First-principles data

| formula | space group | case | method | result | observed |
|---|---|---|---|---|---|
| hafnium molybdenum sulfide HfMo2S8 | P-3m1, #164 | - | DD-RSH-CAM | computed smallest valence-to-conduction band gap at the same k-point 1.160 eV | - |
| C4H5N3O2 | P1 | - | r²SCAN+D3(BJ) | computed smallest valence-to-conduction band gap at the same k-point 2.431 eV | - |
| cadmium scandium tin oxide CdSc2SnO6 | R3, #146 | - | TASK | computed smallest valence-to-conduction band gap at the same k-point 4.265 eV | - |
| ZrHgCu2S2Te2 | C2, #5 | - | HSE06 | computed smallest valence-to-conduction band gap at the same k-point 1.137 eV | - |
| C8H7ClO2Ru | P-1, #2 | +2% (001) biaxial strain | r²SCAN | computed smallest valence-to-conduction band gap at the same k-point 2.975 eV | - |
| potassium tantalate | Pm-3m, #221 | relaxed from Pm-3m | HSE06 | computed smallest valence-to-conduction band gap at the same k-point 4.133 eV; G_Hill 137.8 GPa; E_VRH 340.2 GPa; stiffness matrix element C11 469.5 GPa; stiffness matrix element C12 85.41 GPa; stiffness matrix element C44 110.1 GPa | smallest direct gap = 4.35 eV (single crystal, spectroscopic ellipsometry), shear modulus = 124 GPa, Young's modulus = 316 GPa, C11 = 434.4 GPa (cubic perovskite, single crystal, Brillouin scattering), C12 = 103 GPa (cubic, single crystal, 298 K), C44 = 99 GPa (cubic perovskite, single crystal, Brillouin scattering) |
| ordered Mg0.5Zn0.5S | Pmc2_1, #26 | -3.6% axial strain along [010] at fixed cross-section | PBEsol+D3(BJ) | computed smallest valence-to-conduction band gap at the same k-point 2.764 eV | - |
| Na9NTe3 | Pm-3m, #221 | - | HSE06 | computed smallest valence-to-conduction band gap at the same k-point 1.586 eV | - |
| beryllium zinc cadmium sulfide Be2ZnCd5S8 | C2, #5 | using the Be2Mg5ZnS8 cell parameters | HSE06 | computed smallest valence-to-conduction band gap at the same k-point 3.105 eV | - |
| LaCsSTe | R3m, #160 | - | LDA | computed smallest valence-to-conduction band gap at the same k-point 1.945 eV | - |
| silver zinc oxide Ag2ZnO4 | I4_1/a, #88 | - | HSE06@PBE | computed smallest valence-to-conduction band gap at the same k-point 2.250 eV | - |
| potassium aluminum telluride KAlTe2 | P4_2/m, #84 | +3% (001) biaxial strain, out-of-plane dimension fixed | evGW0@PBEsol | computed smallest valence-to-conduction band gap at the same k-point 4.172 eV | - |
| copper(I) dicyanamide | Pnma, #62 | - | LDA | computed smallest valence-to-conduction band gap at the same k-point 3.097 eV | - |
| BaHTeI | P6_3mc, #186 | - | DD-PBE0 | computed smallest valence-to-conduction band gap at the same k-point 4.107 eV | - |
| C7Br9N | Fdd2, #43 | - | M11 | computed smallest valence-to-conduction band gap at the same k-point 8.592 eV | - |
| sodium copper selenide NaCuSe | Cmme, #67 | +1% (001) biaxial strain | PBEsol | computed smallest valence-to-conduction band gap at the same k-point 2.085 eV | - |